Computed values

Within DFT (r2SCAN), tetragonal MgCrRh2 (space group P4/mmm) is found to have a lattice constant a of 3.033 Å, a c of 6.160 Å, a ρ of 8.269 g cm⁻³ and a ⟨dNN⟩ of 2.613 Å.

Within DFT (r2SCAN), orthorhombic ScGe2 (space group Cmcm) (under biaxial strain of -1.6% in the (001) plane) is found to have a lattice constant a of 3.799 Å, a b-axis lattice constant of 14.84 Å, a c of 3.824 Å, a ρ of 5.862 g cm⁻³, a ⟨dNN⟩ of 2.673 Å and a shortest Sc nearest-neighbour distance of 2.780 Å.

Within hybrid DFT (HSE06), orthorhombic Al5PAs3Sb (space group Imm2) (ordered Imm2 structure with 20% unlike-atom pairs) is found to have a lattice constant a of 4.056 Å, a b-axis lattice constant of 4.057 Å, a c of 28.68 Å, a ρ of 3.607 g cm⁻³ and a ⟨dNN⟩ of 2.466 Å.

rhombohedral CdGd3O (space group R-3m) (-2% axial strain in the [0001] direction) was studied in DFT (PBEsol), where its lattice constant a equals 6.774 Å, its c equals 8.133 Å, its ρ equals 9.252 g cm⁻³, its ⟨dNN⟩ equals 2.572 Å, its shortest Cd nearest-neighbour distance equals 3.343 Å and its distance from Cd to its farthest first-shell neighbor equals 3.387 Å.

Within DFT (r2SCAN), MgPt2Al (space group P4/mmm) is found to have a lattice constant a of 2.907 Å, a c of 7.075 Å, a ρ of 12.26 g cm⁻³, a ⟨dNN⟩ of 2.659 Å, a shortest Mg nearest-neighbour distance of 2.826 Å and a distance from Mg to its farthest first-shell neighbor of 2.907 Å.

Within DFT (PBEsol), hexagonal La2O3 (-1% axial strain in the [11-20] direction) is found to have a lattice constant a of 3.913 Å, a c of 6.053 Å, a ρ of 6.797 g cm⁻³, a ⟨dNN⟩ of 2.411 Å, a shortest La nearest-neighbour distance of 2.344 Å and a distance from La to its farthest first-shell neighbor of 2.735 Å. When unstrained La2O3 (P-3m1) is measured, the density is 6.51 g/cm³ (theoretical full density). When unstrained La2O3 (hexagonal A-type, P-3m1) is measured, a = 3.938, c = 6.128 Å.

Within hybrid DFT (HSE06), chalcopyrite ZnSnP2 (space group I-42d) (-2% biaxial strain in the (001) plane) is found to have a lattice constant a of 5.552 Å, a c of 11.55 Å, a ρ of 4.589 g cm⁻³, a ⟨dNN⟩ of 2.408 Å, a shortest Sn nearest-neighbour distance of 2.500 Å and a distance from Sn to its farthest first-shell neighbor of 2.500 Å. In experiments on unstrained ZnSnP2 (chalcopyrite, I-42d), a = 5.651, c = 11.302 Å (ordered, X-ray diffraction) and the density is 4.527 g/cm³ (X-ray).

orthorhombic Sr2CuF6 (space group Cmce) was studied in DFT (PBEsol), where its lattice constant a equals 16.35 Å, its b-axis lattice constant equals 5.712 Å, its c equals 5.708 Å, its ρ equals 4.395 g cm⁻³ and its ⟨dNN⟩ equals 2.148 Å. Experimentally, it has a = 16.446, b = 5.708, c = 5.708 Å (diffraction, on the paper's own axes). Experimentally, Sr2CuF6 (P-4b2) has a density of 4.36 g/cm³ (X-ray density, X-ray powder diffraction).

Within DFT (r2SCAN), Sn4SiGe3 (space group R3m) (-1.5% uniaxial strain along [0001]) is found to have a lattice constant a of 4.321 Å, a c of 41.91 Å, a ρ of 5.299 g cm⁻³, a ⟨dNN⟩ of 2.580 Å, a shortest Si nearest-neighbour distance of 2.579 Å and a distance from Si to its farthest first-shell neighbor of 2.590 Å.

triclinic C16H8F4I2N2O2 (space group P-1) was studied in HSE06+D3, where its lattice constant a equals 4.407 Å, its b-axis lattice constant equals 7.841 Å, its c equals 13.61 Å, its ρ equals 2.227 g cm⁻³, its ⟨dNN⟩ equals 1.262 Å and its shortest F nearest-neighbour distance equals 1.338 Å. Measurements on C16H8F4I2N2O2 (P-1) find a = 4.228, b = 8.009, c = 13.569 Å (single crystal, 90 K, single-crystal X-ray diffraction, on the paper's own axes).

tetragonal TaNbFe4Pt2 (space group P4/mmm) (FM spin arrangement) was studied in DFT (r2SCAN), where its lattice constant a equals 3.842 Å, its c equals 14.94 Å, its ρ equals 13.36 g cm⁻³ and its ⟨dNN⟩ equals 2.677 Å.

Within rev-vdW-DF2, trigonal V2CrS4Se2 (space group P3m1) (under biaxial strain of +1.5% in the (0001) plane) is found to have a lattice constant a of 3.217 Å, a c of 18.55 Å, a ρ of 4.396 g cm⁻³, a ⟨dNN⟩ of 2.386 Å, a shortest Se nearest-neighbour distance of 2.427 Å and a distance from Se to its farthest first-shell neighbor of 2.429 Å.